With r²SCAN, we obtain for Li2BaF4 in Ama2 an atomic volume of 11.7 Å³ per atom. With r²SCAN+rVV10, we obtain for Mg2RuCd in Fm-3m an atomic volume of 16.7 Å³ per atom. Calculations on MgF2 in Pnma (spin polarization neglected) with r²SCAN+U yield an atomic volume of 11.6 Å³ per atom. In experiments on MgF2 (P42/mnm), the volume is 10.73 Å³/atom (diffraction). With r²SCAN, we obtain for Ba5PdSn2 in Fmmm an atomic volume of 40.9 Å³ per atom. Calculations on tetragonal Ni12P5 with r²SCAN yield an atomic volume of 10.8 Å³ per atom. When it is measured, the volume is 11.15 Å³/atom (diffraction). With HSEsol, we obtain for K4Sb2Br3Cl9 in P1 an atomic volume of 30.4 Å³ per atom. Calculations on Hg in I4/mcm with GGA-PBE yield an atomic volume of 32.4 Å³ per atom. Measurements on Hg (P21/c) find a volume of 45.13 Å³/atom (diffraction). Calculations on AgScSe2 in R-3m with r²SCAN+rVV10 yield an atomic volume of 21.7 Å³ per atom. Calculations on Sc2PtCu in Fm-3m with GGA-PBE yield an atomic volume of 17.6 Å³ per atom. Calculations on Mn3Ni8Al5 in Pm-3m with r²SCAN yield an atomic volume of 11.9 Å³ per atom. Calculations on KGe2V3O9 in Cmcm with r²SCAN+U yield an atomic volume of 13.6 Å³ per atom. With r²SCAN, we obtain for TcMnAs in P4/nmm an atomic volume of 16.0 Å³ per atom. Calculations on BiAuTe2 in Pnma with r²SCAN+rVV10 yield an atomic volume of 32.1 Å³ per atom. Calculations on CaNi(CN)2 in P3m1 with r²SCAN+rVV10 yield an atomic volume of 13.0 Å³ per atom. Calculations on orthorhombic Y2TiO5 in Pnma with HSE06 yield an atomic volume of 13.3 Å³ per atom. With r²SCAN, we obtain for LiCuZr2S4 in P2/m an atomic volume of 17.1 Å³ per atom. Calculations on Cs2Mn3Cl8 in C2/m with r²SCAN+U+rVV10 yield an atomic volume of 30.1 Å³ per atom. Calculations on MgTlBi in Pnma with r²SCAN+rVV10 yield an atomic volume of 29.6 Å³ per atom. Calculations on CoGeO3 in Fdd2 with r²SCAN+U yield an atomic volume of 10.5 Å³ per atom. Measurements on CoGeO3 (C2/c) find a volume of 11.11 Å³/atom (diffraction). Calculations on TlSnF3 in P1 with r²SCAN+rVV10 yield an atomic volume of 18.8 Å³ per atom. With GGA-PBE, we obtain for Ta4Ir7Si6 in Im-3m an atomic volume of 15.0 Å³ per atom. Calculations on NdPt2B2C in I4/mmm with r²SCAN+rVV10 yield an atomic volume of 13.2 Å³ per atom. Calculations on Cu3CrI4Br2 in P1 with r²SCAN+rVV10 yield an atomic volume of 27.4 Å³ per atom. With r²SCAN, we obtain for KSmS2 in R-3m an atomic volume of 27.1 Å³ per atom. In experiments on it, the volume is 26.78 Å³/atom (293 K, diffraction).